Simulation summary

## cesium indium chloride (CsInCl$_3$) in I4/m, on the r2SCAN+rVV10 structure
G0W0@r2SCAN results
computed band gap: 3.6 eV
experiment: optical gap = 3.0 eV (charge-ordered distorted double perovskite, 300 K, optical absorbance)